Computed values

MgCr2O4 [Fd-3m]
functional: rVV10
local spin moment on Cr: 2.33 μB
experimental value: ordered moment = 2.63 μB (for Cr, 4.2 K)

spinel cadmium chromium sulfide [Fd-3m, cubic]
functional: DFT-PBE
local spin moment on Cr: 2.72 μB
experimental value: ordered moment = 3 μB (normal cubic spinel, single crystal, for Cr, 2 K, SQUID magnetometry)

chromium(II) orthosilicate [Fddd, orthorhombic]
functional: B3LYP
local spin moment on Cr: 2.99 μB

chromium tetraphosphide [C2/c, monoclinic]
functional: vdW-DF3-opt2
local spin moment on Cr: 0.00 μB

MnP-type chromium arsenide
functional: r²SCAN+D4
local spin moment on Cr: 2.79 μB
local spin moment on As: 0.00 μB
experimental value: ordered moment = 1.67 μB (MnP type, for Cr, double-helix order)

Cr2GaC [P63/mmc]
functional: MS2
local spin moment on Cr: 1.70 μB

Cr23C6 [Fm-3m, cubic]
functional: revPBE
local spin moment on Cr: 0.00 μB

spinel zinc thiochromite [Fd-3m, cubic]
functional: r²SCANh
local spin moment on Cr: 2.81 μB

CuCrO2 [R-3m]
functional: r²SCAN+rVV10
local spin moment on Cr: 2.39 μB
experimental value: ordered moment = 2.8 μB (single crystal, for Cr, 5 K, neutron diffraction)

spinel mercury chromium selenide
functional: vdW-DF2
local spin moment on Cr: 2.92 μB
experimental value: ordered moment = 3 μB (for Cr, 2 K, saturation magnetization per Cr ion)

spinel cadmium chromite
functional: B3LYP
local spin moment on Cr: 2.49 μB

cadmium chromium selenide spinel
functional: MS2
local spin moment on Cr: 2.79 μB

yttrium chromate(V) [I41/amd, tetragonal]
functional: r²SCAN+rVV10
local spin moment on Cr: 0.80 μB

Cr3B4 [Immm, orthorhombic]
functional: SCAN
local spin moment on Cr: 1.54 μB

chromium(III) oxychloride [Pmmn, orthorhombic]
functional: DFT (LDA)
local spin moment on Cr: 2.23 μB

CrSb2 [Pnnm]
functional: PBE+U
local spin moment on Cr: 3.82 μB
experimental value: ordered moment = 1.94 μB (marcasite/loellingite type, for Cr, 4 K, neutron diffraction)